Simulation summary

CrNb$_{5}$ (space group P4/mmm) by SCAN+rVV10 -> near-Fermi-level density of states (DOS, window half-width ≈ 0.2 eV) 1.231 states/eV per atom
CaInSn (space group P6$_{3}$/mmc) by WC -> near-Fermi-level density of states (DOS, window half-width ≈ 0.2 eV) 0.371 states/eV per atom
NiAs-type IrSn (space group P63/mmc), -1.5% biaxial strain in the (11-20) plane by PET-OMAD-S (machine-learned potential) -> cell volume per atom 19.0 Å^3/atom [experiment: unstrained IrSn (P63/mmc): volume 19.05 Å³/atom (diffraction)]
FeMg$_{3}$O$_{4}$ (space group Cmmm) by PBEsol+DMFT (remark: not the ground state) -> maximum long-time d-shell magnetic moment in the paramagnetic phase 3.856 μB, largest instantaneous d-shell magnetic moment 3.874 μB
Co$_{8}$Ga$_{4}$NbTa$_{3}$ (space group Pm$\bar{3}$m), nonmagnetic calculation by LDA (remark: doubtful: it includes the strain energy of another functional's geometry) -> energy relative to the ferromagnetically initialized state 7.46 meV per Co atom
CdGaSbTe (space group R3m) by PBEsol -> cell volume per atom 31.2 Å^3/atom
CO$_{2}$ (carbon dioxide) (space group P4$_{2}$/mnm), at p = 4 GPa by BEEF-vdW -> cell volume per atom 12.8 Å^3/atom [experiment: CO2 (Pa-3) at ambient pressure: volume 14.82 Å³/atom (150 K, diffraction)]
CaNb$_{2}$O$_{6}$ (calcium metaniobate) (space group P4/mmm) by LDA (remark: doubtful: it includes the strain energy of another functional's geometry) -> ΔH$_{f}$ -3.22 eV/atom [experiment: CaNb2O6 (Pbcn): formation enthalpy -2675.2 kJ/mol, or -3.0807 eV/atom (298 K)]
BiCu$_{3}$ (space group R$\bar{3}$m) by PBEsol -> calculated band gap 0.00 eV
CoIrLu$_{2}$ (space group P4/mmm), fixed Sc$_{2}$IrCo cell by PBEsol -> near-Fermi-level density of states (DOS, window half-width ≈ 0.2 eV) 0.429 states/eV per atom, average electron speed at the Fermi level 4.675 10⁵ m/s, magnetocrystalline anisotropy energy (MAE, easy axis positive) -0.013 meV/atom, volumetric magnetocrystalline anisotropy K$_{mc}$ (positive for easy axis, negative for easy plane) -0.134 MJ/m³, orbital moment of the most magnetic element 0.012 μB
CrF$_{6}$In (space group R$\bar{3}$) by PBEsol (remark: without LO-TO splitting) -> top zone-centre optical mode 602 cm-1
Li$_{8}$O$_{8}$SiSn (space group Amm2) by G0W0+BSE -> binding energy E$_{bind}$ of the lowest momentum-direct exciton 1.405 eV, optical gap (lowest bright exciton) 5.148 eV, n(589 nm) with excitonic effects 1.698